First-principles data

crystal; space group; system; functional; cell volume per atom [Å³ per atom]; measured
TaC (tantalum carbide); P63/mmc; wurtzite starting geometry; DFT-r2SCAN; 13.1; TaC (Fm-3m): volume = 11.04 Å³/atom (diffraction)
cubic zirconia; Fm-3m; -; DFT-HSE06; 10.9; volume = 10.99 Å³/atom (diffraction)
Cu5PO4Te; P4/nmm; -; DFT-r2SCAN; 13.1; -
Li2TiN2; P-3m1; -; HISS; 8.6; -
ordered Mg0.25Zn0.75S0.25Te0.75; Amm2; uniaxial strain ε = -2% along [100]; PET-OMat-S (machine-learned potential); 28.1; -
Ti3Sn; Pm-3m; -2.4% biaxial strain in the (110) plane; PET-OMat-S (machine-learned potential); 17.5; -
ScSb (scandium antimonide); P63/mmc; -; DFT-HSE06; 25.8; ScSb (Fm-3m): volume = 25.05 Å³/atom (diffraction)
UCoGa5; P4/mmm; biaxially strained by +1.5% in the (001) plane; DFT-r2SCAN; 17.0; unstrained UCoGa5 (P4/mmm): volume = 17.24 Å³/atom (diffraction)
CdGa2HfO6; P-6m2; -; SevenNet-0 (machine-learned potential); 13.1; -
KVS2O8; C2/m; -; DFT-PBEsol; 13.8; -
SrPb5Te6; C2/m; -3% biaxial strain in the (001) plane; DFT-r2SCAN; 34.5; -
ordered PbCd2Se1.5Te1.5; Cm; at 4.5 gigapascals; DFT-PBEsol; 28.2; -
Mo4IrRhCu2; P4/mmm; biaxially strained by -1.5% in the (001) plane; PET-MAD-S 1.6 (machine-learned potential); 13.9; -
Ga2PAs; Cm; +1% biaxial strain in the (010) plane; PET-OMat-S (machine-learned potential); 22.6; -
Zr2CoNi; Amm2; uniaxial strain ε = -3% along [001]; PET-OMAD-S (machine-learned potential); 15.8; -
CuNiO2; I4122; biaxially strained by +3% in the (100) plane; HISS; 10.2; -
Ba3SiF2; Immm; -; DFT-r2SCAN; 28.3; -
SrB2S4; R-3; biaxially strained by +1% in the (0001) plane; DFT-r2SCAN; 22.8; unstrained SrB2S4 (R-3): volume = 21.93 Å³/atom (diffraction)
BaRu2Sb2; I4/mmm; -; DFT-PBEsol; 23.4; -
La4GeAsSe2; Imma; Imma order with 62% unlike pairs; SevenNet-0 (machine-learned potential); 29.5; -
Co3InSn2; P4mm; -; r2SCAN+rVV10; 16.9; -
Sc4NiPt2Co; R-3m; -; DFT-PBEsol; 16.2; -
MgCd2Hg2Se5; I-4m2; +0.8% biaxial strain in the (001) plane; DFT-HSE06; 28.8; -
VS (vanadium monosulfide); Cmcm; -; PET-OMat-S (machine-learned potential); 13.3; VS (P63/mmc): volume = 14.21 Å³/atom (diffraction)
In5GaP3As3; Cm; -; DFT-PBEsol; 25.8; -
NbZnCd2In3; C2/m; -; MACE-MPA-0 (machine-learned potential); 22.5; -
WMo2S4Se2; P-6m2; -; rev-vdW-DF2; 19.3; -
TiCo6Al5; Cmmm; -; DFT-HSE06; 11.4; -
Ca3Ag3AsP2; P-6; -; DFT-PBEsol; 19.6; -
SnS2 (tin disulfide); P42/nmc; -; MACE-MPA-0+D3(BJ) (machine-learned potential); 25.1; -
C14H12O8S4; P-1; -; r2SCAN+D4; 11.1; volume = 11.43 Å³/atom (100 K, diffraction)
MgAu2SnS4; P-42m; -; DFT-PBEsol; 23.0; -